Q: What does r²SCAN give for kesterite SnZnCu2Se4?
A: The formation energy is -0.47 eV atom⁻¹.
Experimentally, it has a formation enthalpy of -392 kJ/mol, or -0.5079 eV/atom (calorimetry of direct synthesis from the elements).

Q: What does r²SCAN give for ordered K0.5Li1.5Te (space group C2/m, no. 12)?
A: The formation energy is -1.18 eV atom⁻¹.

Q: What does r²SCAN give for Ni6SiAs (space group P4/mmm, no. 123)?
A: The formation energy is -0.28 eV atom⁻¹.

Q: What does r²SCAN give for Ni4Pa3Si4 (space group Immm, no. 71)?
A: The formation energy is -0.76 eV atom⁻¹.

Q: What does r²SCAN give for Ru2Hf3 (space group P4/mmm, no. 123)?
A: The formation energy is -0.67 eV atom⁻¹.

Q: What does r²SCAN give for CsCl-type HgMn?
A: The formation energy is 0.04 eV atom⁻¹.
As measured, it has a formation enthalpy of -1 kcal/mol.

Task: estimate the r2SCANh result for hexagonal Mg3BN3.
Answer: formation energy -1.04 eV atom⁻¹

Task: estimate the r²SCAN result for eta-carbide-type Cu2Ti4O.
Answer: formation energy -0.97 eV atom⁻¹

Task: estimate the r2SCAN+rVV10 result for HgKSb (space group P6_3/mmc, no. 194).
Answer: formation energy -0.45 eV atom⁻¹

Task: estimate the r²SCAN result for CuBSeS (space group Cc, no. 9).
Answer: formation energy -0.31 eV atom⁻¹

Q: What does r2SCAN+U+rVV10 give for NiSb2O4 (space group P42/mbc)?
A: The formation energy is -1.43 eV atom⁻¹.

Q: What does r²SCAN give for Ir7Dy4Ge6 (space group Im-3m, no. 229)?
A: The formation energy is -0.96 eV atom⁻¹.